Calculated properties

formula & symmetry & case & functional & remark & result & experiment \\
\hline
hexagonal Mo1 S4 Zr1 & P$\bar{6}$m2 & - & GFN1-xTB (tight binding) & doubtful: it relaxed to a cell whose proportions differ from the given one's by over 8% & calculated smallest direct gap 0.806 eV & - \\
cubic Al1 Cu2 Ni1 & F$\bar{4}$3m & at 1.5 GPa & PBEsol & without LO-TO splitting & highest phonon wavenumber at q = 0 (without LO–TO splitting) 320 cm-1 & - \\
Mo2Se3Te & P3m1 & -2.4% biaxial strain in the (0001) plane & GW (G0W0@LDA) & - & calculated band gap 0.98 eV & Mo2Se3Te (alloy, P63/mmc): optical gap = 1.42 eV (1 layer, photoluminescence peak) \\
orthorhombic Al3 As1 P2 & Pmm2 & - & PBEsol & - & CBM effective mass 0.30 m0 & - \\
AgGaO2 & I-42d & - & PBE & doubtful & DOS near E$_F$ (about ±0.2 eV) 0.029 states/eV per atom & - \\
tetragonal I1 La1 O1 & P4/nmm & - & PBEsol & - & static relative permittivity 12.4 & - \\
tetragonal Cs2 I6 In1 Li1 & P4/mmm & at 1 GPa & PBEsol & - & calculated band gap 0.00 eV & - \\
W2S3Se & P-3m1 & - & GFN1-xTB (tight binding) & - & min. optical phonon freq. at Γ (imag. as negative) 15.33 cm-1 & - \\
orthorhombic Al8 Cu1 Ir2 Pt1 & C222 & - & SevenNet-0 (machine-learned potential) & - & formation enthalpy -0.67 eV per atom & - \\
LuTaO4 & Cmmm & - & PBE & - & min. optical phonon freq. at Γ (imag. as negative) -93.44 cm-1; mean clamped-ion dielectric constant 4.791 & LuTaO4 (M'-type fergusonite, P2/a, P2/c): electronic permittivity = 4.18 (ceramic, 300 K, infrared reflectivity fit) \\
In2AlGaP3As & Amm2 & - & HSE06 & - & calculated smallest direct gap 1.587 eV & - \\
tetragonal F2 N2 Sr2 Ti1 & I4/mmm & at 10 GPa & LDA (VWN) & doubtful: the gap is so narrow that the bands may be inverted & CBM effective mass 0.10 m0 & - \\
rhombohedral ordered Sn$_{0.5}$Si$_{0.5}$Sb & R3m & - & HSEsol & - & calculated band gap 0.00 eV & - \\
orthorhombic ordered W$_{0.5}$Mo$_{0.5}$N & Pmm2 & +1.5% axial strain in the [100] direction & vdW-DF-cx & - & volume per atom 10.2 Å3/atom & - \\
orthorhombic Cl1 Cu1 Fe1 P1 & Pmm2 & - & PBE & - & net magnetization 0.00 Bohr magnetons per atom & - \\
trigonal Be1 Cd3 S6 Zn2 & P3m1 & - & LDA & - & CBM effective mass 0.16 m0 & - \\
MgZnAs2O7 & C2 & C2 order with 33% unlike pairs & SevenNet-0+D3(BJ) (machine-learned potential) & - & formation enthalpy -1.64 eV per atom & - \\
beta-PbO2 & P42/mnm & - & PBEsol+D3(BJ) & - & calculated band gap 0.00 eV & optical gap = 1.7 eV (β) \\
Ta2W2Mo & I4mm & +3% biaxial strain in the (001) plane & BLYP & - & calculated band gap 0.00 eV & - \\
La2GeSiO7 & Cm & - & PBEsol0 & - & calculated band gap 6.56 eV & - \\
trigonal Ge5 Pb3 & P3m1 & - & PET-OMat-S (machine-learned potential) & doubtful: it relaxed to a cell whose proportions differ from the given one's by over 8% & bulk modulus K 40 GPa & - \\
monoclinic ordered GaAs$_{0.8}$Sb$_{0.2}$ & Cm & +3% axial strain in the [010] direction & HSE06@PBE & doubtful: a single step from semilocal orbitals may not be sound here & calculated band gap 0.64 eV & - \\
rhombohedral Al1 Bi2 O6 Sc1 & R3 & - & r2SCAN & - & volume per atom 13.1 Å3/atom & - \\
tetragonal Ag2 Nb1 O6 Ta1 & P4/mmm & - & PBE & - & min. optical phonon freq. at Γ (imag. as negative) -170.3 cm-1 & - \\